Simulation summary

| formula | space group | case | theory | remark | result | measured |
|---|---|---|---|---|---|---|
| D023 ZrAl₃ | - | pressure: 5 GPa | DFT-r2SCAN | - | lattice constant a 3.945 Å; lattice constant c 16.96 Å; crystallographic density Dx 4.333 g/cc; mean nearest-neighbour (NN) spacing 2.791 Å; shortest Al nearest-neighbour distance 2.789 Å; longest Al bond length in the first coordination shell 2.971 Å | ZrAl3 (I4/mmm) at ambient pressure: a = 4.009, c = 17.261 Å (diffraction); ZrAl3 (I4/mmm) at ambient pressure: density 4.098 g/cm³ (X-ray density) |
| w-BN | - | biaxially strained by +1.5% in the (101̄0) plane | HSE06+D3(BJ) | - | calculated minimum direct energy gap 9.786 eV | BN (hexagonal (layered), P63/mmc): smallest direct gap 6.42 eV (film, 300 K, photocurrent excitation spectroscopy) |
| PdCoOTe | R3m, #160 | - | DFT-r2SCAN | doubtful: it includes the strain energy of another functional's geometry | ΔEf -0.32 eV/atom | - |
| Nb₂CN | Pmm2, #25 | biaxially strained by +2% in the (100) plane | DFT-PBE | - | longest N bond length in the first coordination shell 2.293 Å; lattice strain Δd/d0 of the (100) planes -0.586 % | - |
| strontium calcium ruthenium oxide (SrCaRu₂O₆) | I4̄2m, #121 | biaxially strained by -0.8% in the (001) plane | DFT-r2SCAN | - | magnetization M 0.40 μB per atom | - |
| mercury manganese sulfide (HgMnS₂) | Cm, #8 | biaxially strained by -2.4% in the (001) plane | DFT-PBE | - | maximum atom-resolved spin moment 4.109 μ_B; strain energy 7.052 meV atom⁻¹; avg. in-plane stress (+ = tension) -1.883 GPa | - |
| MgZn5O6 | R3 | - | rigid-ion Morse (force field) | - | elastic constant C44 42.51 GPa; isotropic Poisson ratio (VRH) 0.381; longitudinal acoustic velocity (polycrystalline average) 6.067 km s⁻¹; S-wave velocity of the polycrystalline material 2.660 km s⁻¹; θD from elastic constants 393.9 K | - |
| AlAs | Pa-3 | - | DFT-r2SCAN | - | bulk modulus B0 74 GPa | AlAs (zincblende, F-43m): bulk modulus 77 GPa |
| zirconium tin platinum selenide (ZrSn₂PtSe₈) | C2/m, #12 | - | revTPSS | - | calculated bandgap energy 0.26 eV | - |
| zirconium tantalum carbide (ZrTaC₂) | Fd3̄m, #227 | - | PW91 | - | density of states within about 0.4 eV of the Fermi energy 0.280 states/eV per atom; energy relative to the ordered R3̄m structure -0.213 meV atom⁻¹ | - |
| As₂OTe₂ | P4/nmm, #129 | pressure: 6 GPa | PBE+D3 | doubtful | density of states within about 0.2 eV of the Fermi energy 0.135 states/eV per atom | - |
| Mo₂Se₃Te | Imm2, #44 | - | r2SCAN+D3(BJ) | - | atomic volume 21.7 Å^3/atom | - |
| magnesium cadmium telluride (MgCd₃Te₄) | Cm, #8 | biaxially strained by +1.2% in the (010) plane | DFT-PBEsol | - | lattice constant a 17.11 Å; cell length b 4.516 Å; lattice constant c 7.993 Å; crystallographic density Dx 5.301 g/cc; mean nearest-neighbour (NN) spacing 2.804 Å; shortest Cd nearest-neighbour distance 2.809 Å | - |
| tantalum vanadium nitride (TaVN₂) | P6̄, #174 | pressure: 3 GPa | DFT (LDA) | - | calculated bandgap energy 0.00 eV | - |
| TiO₂-II | - | - | DFT-PBEsol | - | crystallographic density Dx 4.374 g/cc; mean nearest-neighbour (NN) spacing 1.866 Å; lattice constant a 4.534 Å; cell length b 5.488 Å; lattice constant c 4.875 Å; average Ti-site bond length (6 nearest neighbors) 1.964 Å | density 4.33 g/cm³ (columbite TiO2-II), a = 4.531, b = 5.501, c = 4.906 Å (powder, on the paper's own axes) |
| tin silicide (Sn₇Si₅) | P3m1, #156 | - | DFT (LDA) | - | density of states within about 0.4 eV of the Fermi energy 0.198 states/eV per atom | - |
| hafnium titanium germanide (HfTiGe₂) | R3̄m, #166 | - | PET-OMat-S (machine-learned potential) | - | ΔEf -0.53 eV/atom | - |
| potassium scandium nickel fluoride (KScNiF₆) | Imma, #74 | - | DFT-r2SCAN | - | maximum atom-resolved spin moment 1.760 μ_B | - |
| Fe2WMoO8 | P2 | +0.8% biaxial strain in the (010) plane | DFT-PBE | - | atomic volume 11.2 Å^3/atom | - |
| Ge₂S₃Se | - | two-dimensional crystal | DFT-PBEsol | doubtful | electron affinity 5.68 eV | - |
| Hf2S2SeTe | Cm | - | r2SCAN+D3(BJ) | - | density of states within about 0.4 eV of the Fermi energy 0.153 states/eV per atom | - |
| rock-salt SnSb | Fm3̄m, #225 | uniaxial strain ε = -2% along [111] | DFT (LDA) | - | calculated bandgap energy 0.00 eV | unstrained SnSb (alloy, R-3m): band gap 0 eV (metallic, no gap) |
| GeTa2C2Sn | P3m1 | - | PET-MAD-S 1.6 (machine-learned potential) | without LO-TO splitting | ω_max(Γ) 697 1/cm | - |
| iridium gold germanide (IrAuGe₂) | Pmn2₁, #31 | - | RPBE | doubtful: it includes the strain energy of another functional's geometry | ΔEf -0.04 eV/atom | - |
| alpha-quartz SiO2 | P3121 | -3% biaxial strain in the (0001) plane | DFT-PBEsol | - | lattice strain Δd/d0 of the (0001) planes 0.650 % | - |
| tin silicide (SnSi₅) | Imm2, #44 | pressure: 1.5 GPa | BLYP | without LO-TO splitting | ω_max(Γ) 478 1/cm | - |
| Li4GeSiP4 | Amm2 | - | DFT-PBE | doubtful: it includes the strain energy of another functional's geometry | ΔEf -0.15 eV/atom | - |
| wurtzite HgTe | P63mc | - | DFT-r2SCAN | - | bulk modulus B0 40 GPa | HgTe (F-43m): bulk modulus 43.7 GPa (single crystal, 290 K, from measured single-crystal stiffnesses) |
| zinc gallium aluminum oxide (ZnGaAlO₄) | Imma, #74 | - | DFT-r2SCAN | - | lattice constant a 5.760 Å; cell length b 5.835 Å; lattice constant c 8.219 Å; crystallographic density Dx 5.436 g/cc; mean nearest-neighbour (NN) spacing 1.932 Å | - |
| ReSTe | P6̄m2, #187 | - | PBE+D3(BJ) | - | density of states within about 0.2 eV of the Fermi energy 0.822 states/eV per atom; spin polarization near EF 5.48 %; maximum atom-resolved spin moment 0.296 μ_B | - |
| gallium selenide (GaSe) | - | two-dimensional crystal | DFT-r2SCAN | - | lowest optical-branch frequency at the BZ center (negative for an imaginary mode) 58.87 1/cm | - |
| PtPdSi2 | Pmn21 | -0.8% biaxial strain in the (001) plane | PET-OMat-S (machine-learned potential) | - | atomic volume 15.1 Å^3/atom | - |